Computed values

r²SCANh gives monoclinic Pb8RhTi15O39F in #8 a calculated electronic band gap of 3.20 eV.
HSE predicts that orthorhombic NaGeN in #62 has a calculated electronic band gap of 1.59 eV.
HSE gives monoclinic Bi2O5 in #15 a calculated electronic band gap of 0.60 eV.
G0W0 with spin-orbit coupling gives Ag3TaTe4 in P-43m a calculated electronic band gap of 2.03 eV.
r²SCAN gives tetragonal LaRuIrSi2 in #129 a calculated electronic band gap of 0.00 eV.
HSE gives orthorhombic CsKCuPO4 in #19 a calculated electronic band gap of 4.19 eV.
HSE gives orthorhombic Ge in #63 a calculated electronic band gap of 0.69 eV.
r²SCAN+U+rVV10 gives ilmenite TiSnO3 a calculated electronic band gap of 1.31 eV. Experimentally, it has a band gap of 1.82 eV (powder, diffuse reflectance).